DFT results

LDA run on InGaB5Sb7 (R3m) finished: computed energy band gap = 0.00 eV
MS-B86bl run on PdNb2Te6 (C2/m), [010] axis strained uniaxially by -4.5% finished: computed energy band gap = 0.00 eV
r2SCANh run on Cu2CdTiSe4 (Pmm2) finished: computed energy band gap = 1.03 eV
HSE06 run on CaZrSiGeO7 (P1) finished: computed energy band gap = 6.47 eV
PBEsol+SOC run on Cr3VAl4 (P4/mmm) finished: computed energy band gap = 0.00 eV
optPBE-vdW run on Sr2CuFeO3Se (P4/nmm), at the lattice parameters of Ca2CuFeO3Se finished: computed energy band gap = 0.00 eV
HSE06+D3(BJ) run on UNTe (P4/nmm) finished: computed energy band gap = 0.00 eV
HSE06 run on Co2Fe5Pd3 (P2/m) finished: computed energy band gap = 0.00 eV
rev-vdW-DF2 run on molybdic oxide-II, ε_biax = -1% in the (001) plane finished: computed energy band gap = 1.60 eV [observed: unstrained MoO3 (Pnma): band gap 2.8 eV (powder, diffuse reflectance)]
HSE06 run on MnFe (P6mm) finished: computed energy band gap = 0.00 eV
HSE06 run on ZnS (P63mc) finished: computed energy band gap = 3.41 eV [observed: ZnS (zincblende, F-43m): band gap 3.8 eV (direct)]
HSE06 run on silicon ditelluride (SiTe2) (I-42d), under an applied pressure of 6 GPa finished: computed energy band gap = 0.56 eV
HLE17 run on K2CP2 (C2/m) finished: computed energy band gap = 2.09 eV
HSE06 run on Mg2HgZnS4 (Cm) finished: computed energy band gap = 2.43 eV
r2SCAN run on Hg3ZnTe4 (R3m) finished: computed energy band gap = 0.00 eV
r2SCAN run on Pd2NiPtGe2 (P-4m2), at the lattice parameters of Pd2CoNiGe2 finished: computed energy band gap = 0.00 eV